| Crystal | Space group | Case | measured | Method | Result |
|---|---|---|---|---|---|
| AgPb4O4Cl | P4/n | - | - | r2SCAN+rVV10 | number of 4d electrons per silver atom in filled states 9.9; occupied Ag 4d band centre relative to the VBM -2.07 eV; number of 6s electrons per lead atom in filled states 1.7; occupied Pb 6s band centre relative to the VBM -5.97 eV; number of 6p electrons per lead atom in filled states 1.2; occupied Pb 6p band centre relative to the VBM -2.63 eV |
| Rb3InBr4 | #139 | - | - | r2SCAN+rVV10 shifted to the HSE06 gap | direct-transition absorption onset at α = 1 × 10⁴ cm⁻¹ 3.33 eV; theoretical optical absorption onset relative to E_g 0.03 eV; direct-transition absorption onset at α = 10 × 10⁴ cm⁻¹ 3.46 eV; direct absorption coefficient at 589 nm 0.00 per μm; limiting efficiency of a 0.5-micrometre-thick solar cell based on the direct absorption spectrum 2.1 % |
| Cs3PbCd2Cl9 | #164 | - | - | hybrid DFT (HSE06) | theoretical electronic band gap 3.13 eV |
| KPb2AcCl8 | #47 | - | - | hybrid DFT (HSE06) | theoretical smallest direct gap 4.36 eV; theoretical band gap in the presence of spin-orbit coupling 3.90 eV; theoretical minimum direct band gap with spin-orbit coupling 3.90 eV |
| Ag3Au12Sn | #123 | 119Sn nuclear gamma resonance (NGR) spectrum | - | DFT (r2SCAN) | δ_IS (Sn, rel. to CaSnO3 or SnO2) 2.23 mm/s; Sn Mössbauer ΔE_Q -0.21 mm/s; electric field gradient V_zz at Sn 2.51 ×10²¹ V/m²; asymmetry parameter of the electric field gradient at Sn 0.00 |
| LaCrMnC2 | #119 | - | - | DFT (r2SCAN) | spontaneous magnetization 0.21 T; DOS spin polarization at E_F 12 % |
| Au5Zn2Al | Pbam | - | - | DFT (r2SCAN) | Re ε_r at 633 nm wavelength -17; imaginary part of the dielectric function at 633 nm 18 |
| Ta2W3 | P4/mmm | - | - | DFT (r2SCAN) | partial DOS of Ta 5d states at E_F per eV and Ta atom 0.38; partial DOS of W 5d states at E_F per eV and W atom 0.46 |
| MgFe2O2(BO3) | #55 | - | - | r2SCAN+U | m_e* along c 20 m₀ |
| KMgAlSb2 | #12 | - | - | r2SCAN+rVV10 | average Bader volume of K 24.1 Å³; average Bader volume of Mg 7.2 Å³; average Bader volume of Al 12.0 Å³; average Bader volume of Sb 55.9 Å³ |
| Li4Fe3GaO8 | #166 | - | - | r2SCAN+U | effective mass of holes in the a–b plane 2.3 m₀ |
| HfTiAu6 | Pmm2 | - | - | DFT (r2SCAN) | bulk modulus B 164 GPa |
| KPbScBr6 | #163 | - | - | r2SCAN+rVV10 | shortest Sc–Br bond length 2.66 Å; shortest Pb–Br bond length 3.01 Å; shortest K–Br bond length 3.22 Å |
| Hf2ZrSi | #63 | - | - | DFT (r2SCAN) | ρ × λ (worst axis) 38.9 ×10⁻¹⁶ Ω m² |
| ordered BaAuAs0.5P0.5 | #187 | - | - | r2SCAN+rVV10 | modulus of elasticity in shear 37.0 GPa; Young's modulus E 93.0 GPa; Poisson ratio 0.26; ρ_calc 8.17 g/cm^3; bulk modulus under hydrostatic loading 62.1 GPa; universal anisotropy index (5G_V/G_R + K_V/K_R − 6) 0.17 |
| C6H9FO4 | P212121 | - | volume = 8.98 Å³/atom (150 K, diffraction) | r2SCAN+rVV10 | volume 8.5 Å^3/atom |
| Ca3Cu4Ga2 | #12 | - | - | DFT (r2SCAN) | electric field gradient V_zz at Ga 6.13 ×10²¹ V/m²; asymmetry parameter of the electric field gradient at Ga 0.49; unsigned quadrupole coupling constant (QCC) of Ga 25.3 MHz; highest Ga NQR frequency 13.2 MHz |
| CrSn2F6 | C2/c | - | - | r2SCAN+U+rVV10 | number of 3d electrons per chromium atom in filled states 4.3; occupied Cr 3d band centre relative to the VBM -1.56 eV; number of 5s electrons per tin atom in filled states 1.7; occupied Sn 5s band centre relative to the VBM -5.01 eV; number of 5p electrons per tin atom in filled states 0.9; occupied Sn 5p band centre relative to the VBM -5.33 eV |
| La6In2CN | #225 | - | - | DFT (r2SCAN) | volume 28.2 Å^3/atom |
| V3Br8 | #166 | - | - | hybrid DFT (HSE06) | largest unsigned sphere-projected magnetic moment among vanadium sites 2.48 μ_B |
| In3SbS6 | #11 | - | - | r2SCAN+rVV10 | hole eff. mass (19° from a) 1.7 m₀; m_h* along b 1.8 m₀; m_h* (19° from c*) 3.5 m₀ |
| Na2FeSe2 | Ibam | - | - | DFT (r2SCAN) | mean Bader charge on sodium atoms 0.85 e; mean Bader charge on iron atoms 0.81 e; mean Bader charge on selenium atoms -1.25 e |
| ZrNb2Ge | Cmcm | - | - | DFT (r2SCAN) | modulus of elasticity in shear 63.5 GPa; Young's modulus E 168 GPa; Poisson ratio 0.32; ρ_calc 7.83 g/cm^3; bulk modulus under hydrostatic loading 156 GPa; universal anisotropy index (5G_V/G_R + K_V/K_R − 6) 1.9 |
| Sc3Ni7Zn2 | #166 | - | - | DFT (r2SCAN) | imaginary part of the interband dielectric function at 0.5 eV 129; imaginary part of the interband dielectric function at 0.75 eV 82; imaginary part of the interband dielectric function at 1 eV 49; imaginary part of the interband dielectric function at 1.25 eV 36; imaginary part of the interband dielectric function at 1.5 eV 35; imaginary part of the interband dielectric function at 2 eV 17 |
| Cs3K3MgF8 | #166 | - | - | DFT (r2SCAN) | formation energy -3.06 eV atom⁻¹ |
| PuHfCl6 | #12 | - | - | r2SCAN+rVV10 | shortest Hf–Cl bond length 2.46 Å; shortest Pu–Cl bond length 2.79 Å |
| ordered Rb0.5Na3.5CoO3 | #12 | - | - | r2SCAN+U | electric field gradient V_zz at Rb 6.84 ×10²¹ V/m²; asymmetry parameter of the electric field gradient at Rb 0.21; unsigned quadrupole coupling constant (QCC) of Rb 22.1 MHz; highest Rb NQR frequency 11.1 MHz; electric field gradient V_zz at Co 4.55 ×10²¹ V/m²; asymmetry parameter of the electric field gradient at Co 0.19 |
| Mg2NbNi3Sb3 | #9 | - | - | DFT (r2SCAN) | theoretical smallest direct gap 0.52 eV; theoretical band gap in the presence of spin-orbit coupling 0.52 eV |
| Sc6ZnIn5 | #65 | - | - | DFT (r2SCAN) | intraband plasma frequency 3.24 eV; r.m.s. Fermi speed 4.16 ×10⁵ m/s; electrical resistivity times electron MFP 22.6 ×10⁻¹⁶ Ω m²; lowest Drude plasma frequency 2.40 eV; maximum Drude plasma frequency 3.65 eV; resistivity scaling figure of merit ρλ for the best axis 19.2 ×10⁻¹⁶ Ω m² |
| Cs2BO2(OH) | #62 | - | - | DFT (r2SCAN) | electron effective mass for density of states calculations 0.50 m₀; N_c at 300 K 8.9e+18 cm⁻³; CB1–CB2 separation 0.30 eV; hole effective mass 4.8 m₀; m*_DOS,h 6.3 m₀; valence band effective density of states N_v at 300 K 4e+20 cm⁻³ |
| La2Pd15Au2 | #166 | - | - | DFT (r2SCAN) | reflectivity (450 nm) 55 %; reflectivity (550 nm) 56 %; reflectivity (633 nm) 56 %; reflectivity (650 nm) 56 % |
| CeGdSbI2 | P3m1 | - | - | r2SCAN+rVV10 | formation energy -1.50 eV atom⁻¹ |